In the lab, Li5SbO5 (C2/m) shows a volume of 9.64 Å³/atom (diffraction). DFT (PBEsol) predicts that Li5SbO5 [C2/m] has a volume of 9.7 Å³/atom.
DFT (PBEsol) gives Ge7Si3 [Imm2] a volume of 22.0 Å³/atom.
In experiments on SrZrO3 (Pnma), the volume is 13.79 Å³/atom (diffraction). DFT (PBE) predicts that cubic perovskite SZO has a volume of 14.6 Å³/atom.
SevenNet-l3i5 (machine-learned potential) predicts that ZnO [P63mc] has a volume of 12.4 Å³/atom.